First-principles data

BaLaN (P4/nmm, No. 129) by PBEsol → V/N 30.2 A^3/atom
InAlGa2O6 (Cm, No. 8) by MACE-MPA-0+D3(BJ) (machine-learned potential) → V/N 11.2 A^3/atom
defect chalcopyrite CdGa2S4 (I-4, No. 82) by PBEsol → V/N 22.1 A^3/atom [measured: volume = 22.37 Å³/atom (diffraction)]
In3SbSe2 (Immm, No. 71), under 0.5 GPa by SevenNet-0 (machine-learned potential) → V/N 27.1 A^3/atom
Li2ClI (I-42d, No. 122) by r²SCAN → V/N 26.2 A^3/atom
CoIrF6 (R-3), at 3 GPa by vdW-DF-cx → V/N 11.1 A^3/atom
SnGe (Pmna, No. 53) by GFN1-xTB (tight binding) → V/N 28.3 A^3/atom
CuGeAsTe (R3m, No. 160) by r²SCAN → V/N 24.6 A^3/atom